ordered Sc0.75In0.25N (space group C2/m) | PBEsol | computed smallest valence-to-conduction band gap at the same k-point: 1.398 eV
Rb2CdZnSb2 (space group P-6m2) | LAK (remark: doubtful: the gap is so narrow that the bands may be crossed or inverted) | computed smallest valence-to-conduction band gap at the same k-point: 0.049 eV
InAuYLi (space group F-43m) | MS2 (remark: doubtful: the gap is so narrow that the bands may be crossed or inverted) | computed smallest valence-to-conduction band gap at the same k-point: 1.049 eV
GaAl3N4 (space group R-3m), -1% biaxial strain in the (0001) plane | MN15 | computed smallest valence-to-conduction band gap at the same k-point: 7.724 eV; vs experiment: Al0.75Ga0.25N (alloy, wurtzite, P63mc): band gap 5.25 eV (film, 300 K, deep-UV photoluminescence)
In2ScYN4 (space group P4/mmm), +3.6% biaxial strain in the (001) plane | HSE06 | computed smallest valence-to-conduction band gap at the same k-point: 0.740 eV | strain energy: 31.00 meV atom⁻¹ | average in-plane normal stress (+ tensile, − compressive): 9.959 GPa
Hg3MgSSe2Te (space group Cm), -2.4% biaxial strain in the (100) plane | PBEsol0 | computed smallest valence-to-conduction band gap at the same k-point: 1.347 eV
double perovskite MoMgBa2O6 | HSE06 | computed smallest valence-to-conduction band gap at the same k-point: 3.617 eV; vs experiment: band gap 2.7 eV (powder, diffuse reflectance)
Na2RbH3 (space group Immm), +1.5% uniaxial strain along [001], other dimensions held | r2SCAN0 | computed smallest valence-to-conduction band gap at the same k-point: 5.107 eV | strain energy: 0.453 meV atom⁻¹ | uniaxial stress (tension positive): 0.521 GPa
Bi3Sc3Cd3SeS2 (space group Cm) | HSE06 | computed smallest valence-to-conduction band gap at the same k-point: 0.750 eV
YKO2 (space group P6_3/mmc) | PBEsol | computed smallest valence-to-conduction band gap at the same k-point: 4.259 eV
Cd2YAsO6 (space group R3) | vdW-DF3-opt2 | computed smallest valence-to-conduction band gap at the same k-point: 1.857 eV
SnB2O3Br2 (space group P31m) | r2SCAN+rVV10 | computed smallest valence-to-conduction band gap at the same k-point: 1.005 eV
IrNaSSe (space group R3m) | DD-r2SCANH | computed smallest valence-to-conduction band gap at the same k-point: 1.711 eV
SnCdCu2SeTe3 (space group Cm) | HISS | computed smallest valence-to-conduction band gap at the same k-point: 1.092 eV
Cu2Cs2Cl2IBr (space group Amm2), +1.5% uniaxial strain along [001] | HSE06 | computed smallest valence-to-conduction band gap at the same k-point: 3.280 eV | strain energy: 0.321 meV atom⁻¹ | uniaxial stress (tension positive): 0.206 GPa
Hg5Mg3S6Se2 (space group P3m1) | r²SCAN (remark: doubtful: the gap is so narrow that the bands may be crossed or inverted) | computed smallest valence-to-conduction band gap at the same k-point: 0.111 eV
SrCaO2 (space group P4/mmm), on the lattice of CaCdO2 | GW (G0W0@r2SCAN) | computed smallest valence-to-conduction band gap at the same k-point: 5.249 eV
ZnBeS2 (space group Pmn2_1) | r²SCAN | computed smallest valence-to-conduction band gap at the same k-point: 3.309 eV
CdBr3 (space group C2) | HSE12 | computed smallest valence-to-conduction band gap at the same k-point: 4.053 eV
BaAsO3 (space group R3m) | HSE06 (remark: doubtful: two programs disagree under PBEsol) | computed smallest valence-to-conduction band gap at the same k-point: 3.199 eV
Pb2CdS3 (space group Immm), +1.6% biaxial strain in the (001) plane, other dimensions held | GW (G0W0@r2SCAN) | computed smallest valence-to-conduction band gap at the same k-point: 1.912 eV
RbHI2 (space group I4/mcm) | r²SCAN | computed smallest valence-to-conduction band gap at the same k-point: 4.340 eV
Sn5C4Ge (space group I-4) | HSE06 | computed smallest valence-to-conduction band gap at the same k-point: 1.042 eV | directional harmonic mean hole mass ⟨1/mh*⟩⁻¹: 0.171 m_e
AlGeP (space group P3m1), on the lattice of AlSiP | PBEsol | computed smallest valence-to-conduction band gap at the same k-point: 1.181 eV
AlIrHfCa (space group F-43m) | HSE06 | computed smallest valence-to-conduction band gap at the same k-point: 2.317 eV | optical transition energy (median): 3.502 eV
RhBa4AsBrCl (space group P2/m), +2% uniaxial strain along [010], other dimensions held | HSE06 | computed smallest valence-to-conduction band gap at the same k-point: 1.489 eV
HgMgAg2F6 (space group R3), on the lattice of Na2MgHgF6 | GW (G0W0@PBEsol) | computed smallest valence-to-conduction band gap at the same k-point: 3.637 eV
ZnHg2MgSe4 (space group R3m), +1.6% uniaxial strain along [0001] | HISS+SOC | computed smallest valence-to-conduction band gap at the same k-point: 1.139 eV | strain energy: 1.572 meV atom⁻¹ | uniaxial stress (tension positive): 1.208 GPa
Ga2Li2Se3Te (space group C2), +1% biaxial strain in the (010) plane | DD-r2SCANH+SOC | computed smallest valence-to-conduction band gap at the same k-point: 3.276 eV
Y2O2Se (space group P-3m1), +1.2% biaxial strain in the (0001) plane | r²SCAN | computed smallest valence-to-conduction band gap at the same k-point: 2.954 eV
CdTe, +2% biaxial strain in the (111) plane | HSE06 | computed smallest valence-to-conduction band gap at the same k-point: 1.334 eV; vs experiment: unstrained CdTe (sphalerite, F-43m): band gap 1.5 eV (at Γ)
AlCu2BS4 (space group I-4) | HSE06 | computed smallest valence-to-conduction band gap at the same k-point: 3.023 eV